DFT results

Formula	Symmetry	Case	Functional	Remark	Result	experiment
RbGdPt4	F-43m	-	r2SCAN	-	ΔH$_{f}$ -0.6 eV per atom	-
CuTaS$_{3}$	P2$_{1}$/m	-	r2SCAN	-	ΔH$_{f}$ -0.9 eV per atom	-
GdO(OH)	R3m	-	r2SCAN+rVV10	-	magnetic moment per atom 0.0 μ_B/atom	-
B-type Tm$_{2}$O$_{3}$	-	-	HSE06	4f levels left out	theoretical E$_{g}$^dir 5.95 eV	Tm2O3 (Ia-3): band gap = 5.4 eV
V2Be3B	P63/mmc	-	r2SCAN	-	mass per unit volume 4.35 g cm⁻³; decomposition energy ΔE$_{d}$ (compound minus competing phases) 105 meV per atom; cohesive energy (E$_{coh}$) 4.84 eV per atom; electronic density of states at the Fermi level N(E$_{F}$) 0.47 per eV per atom	-
NiRhZn$_{2}$	Fm$\bar{3}$m	-	r2SCAN	-	rigidity modulus 70 GPa; elastic modulus (E) 187 GPa	-
CsCl-type KBr	-	-	a fit to the RPA's screening (on r2SCAN's bands)	-	screening wave vector 1.25 Å⁻¹	-
Cu$_{2}$ZnSi	I4/mmm	nonmagnetic calculation	r2SCAN	-	mass per unit volume 7.35 g cm⁻³; cohesive energy (E$_{coh}$) 3.43 eV per atom; electronic density of states at the Fermi level N(E$_{F}$) 0.34 per eV per atom	-
ThHfON2	Pnma	-	r2SCAN	-	mass per unit volume 10.92 g cm⁻³; decomposition energy ΔE$_{d}$ (compound minus competing phases) 62 meV per atom; cohesive energy (E$_{coh}$) 7.47 eV per atom	-
WNiP	P4/nmm	-	r2SCAN	-	magnetic moment per atom 0.0 μ_B/atom	-
La$_{2}$Ir$_{5}$B$_{4}$	Fmmm	-	PBE	-	mass per unit volume 13.23 g cm⁻³; decomposition energy ΔE$_{d}$ (compound minus competing phases) -32 meV per atom; cohesive energy (E$_{coh}$) 7.09 eV per atom; electronic density of states at the Fermi level N(E$_{F}$) 0.29 per eV per atom	-
Sc3TiCu2Si3	Amm2	-	r2SCAN	-	bulk modulus 113 GPa	-
MnCrO$_{3}$	P$\bar{1}$	-	r2SCAN+rVV10	-	mass per unit volume 5.24 g cm⁻³; decomposition energy ΔE$_{d}$ (compound minus competing phases) 19 meV per atom; cohesive energy (E$_{coh}$) 5.44 eV per atom	-
KIF$_{4}$	C2/m	-	PBE0	-	theoretical E$_{g}$^dir 5.34 eV; mass per unit volume 3.22 g cm⁻³; decomposition energy ΔE$_{d}$ (compound minus competing phases) -20 meV per atom	-
Cs$_{2}$InBi	R3	-	r2SCAN	-	mass per unit volume 5.26 g cm⁻³; decomposition energy ΔE$_{d}$ (compound minus competing phases) 41 meV per atom; cohesive energy (E$_{coh}$) 1.97 eV per atom	-
Li$_{6}$Pb$_{2}$O$_{5}$	C2/m	-	r2SCAN	-	magnetic moment per atom 0.0 μ_B/atom	-
KSbS2	C2/c	-	r2SCAN	-	mass per unit volume 3.12 g cm⁻³	density = 3.19 g/cm³ (direct density measurement)
PbF4	I4/mmm	-	AFQMC on cohesion (with the RPA's size correction)	-	auxiliary-field QMC cohesive energy E$_{coh}$ 3.37 eV per atom; correlation fraction of the cohesive energy (E$_{coh}$^corr/E$_{coh}$) 45 %	cohesive energy = 3.02 eV per atom (heats of formation)
Ni4BeAlSi4	P-3m1	-	r2SCAN	-	ΔH$_{f}$ -0.4 eV per atom	-
Ti$_{2}$Al$_{3}$C$_{4}$	P6$_{3}$/mmc	-	PBE	-	rigidity modulus 142 GPa; elastic modulus (E) 343 GPa	-
RbAuF4	I4/mcm	-	r2SCAN	-	mass per unit volume 5.22 g cm⁻³; decomposition energy ΔE$_{d}$ (compound minus competing phases) -116 meV per atom	density = 5.25 g/cm³ (KBrF4 type, powder, X-ray density)
MnIrSn	P4/nmm	-	r2SCAN	-	magnetic moment per atom 1.4 μ_B/atom	-
KBF$_{4}$	I$\bar{4}$2m	-	PBE	-	theoretical E$_{g}$^dir 7.80 eV	-
Cs$_{3}$Sb$_{2}$Te$_{3}$	R3	-	r2SCAN+rVV10	-	ΔH$_{f}$ -0.8 eV per atom	-
CsKBe$_{2}$O$_{3}$	Fmm2	-	r2SCAN	-	ΔH$_{f}$ -2.3 eV per atom	-
Ba$_{2}$Cd$_{9}$Zn$_{8}$	R$\bar{3}$m	-	r2SCAN	-	mass per unit volume 7.38 g cm⁻³; decomposition energy ΔE$_{d}$ (compound minus competing phases) 106 meV per atom; cohesive energy (E$_{coh}$) 1.47 eV per atom; electronic density of states at the Fermi level N(E$_{F}$) 0.38 per eV per atom	-
PaIr$_{2}$Ga	Pmma	-	r2SCAN	-	ΔH$_{f}$ -0.8 eV per atom	-
GdMgPt$_{2}$	P6$_{3}$/mmc	-	PBE	-	bulk modulus 107 GPa	-
ZrSnCl$_{6}$	R$\bar{3}$	-	r2SCAN	-	mass per unit volume 3.13 g cm⁻³; decomposition energy ΔE$_{d}$ (compound minus competing phases) 20 meV per atom; cohesive energy (E$_{coh}$) 3.82 eV per atom	-
TlAlF$_{4}$	P4/mmm	-	r2SCAN	-	mean atomic volume 14 A^3/atom	volume = 14.36 Å³/atom (diffraction)
ordered W$_{0.75}$Mo$_{0.25}$B	Amm2	-	r2SCAN	-	magnetic moment per atom 0.0 μ_B/atom	-
ZrGeO$_{4}$	I4$_{1}$/amd	-	r2SCAN	-	bulk modulus 212 GPa	ZrGeO4 (I41/a): bulk modulus = 238 GPa